TiNb3C4 (space group Pm-3m) by DFT (r2SCAN) -> lowest optical phonon at the zone centre (negative if imaginary) 216.5 cm⁻¹
Ti₂GaC (space group R3m) by BLYP -> density of states within about 0.2 eV of the Fermi level 0.373 states/eV per atom, mean Fermi velocity 3.925 10⁵ m/s
ScLiZnAl (space group F4̄3m) by DFT (r2SCAN) -> formation energy -0.33 eV/atom
InN by DFT (r2SCAN) -> volume 15.6 Å³/atom; vs observed: volume 15.39 Å³/atom (diffraction)
CaSc₂SnO₆ (space group R3), on the lattice of CaY2SnO6 by DFT (PBEsol) -> computed band gap 3.01 eV
ScLiO₂ (space group P6₃/mmc) by RPA@r2SCAN -> formation energy -3.10 eV/atom
Sr₄ZnIn (space group P4/mmm), +2.4% uniaxial strain along [001], other dimensions held by DFT (PBEsol) (remark: without LO-TO splitting) -> highest zone-center phonon frequency 109 cm-1
Hg₃SSe₂ (space group Cmc2₁) by hybrid DFT (HSE06) -> computed band gap 0.15 eV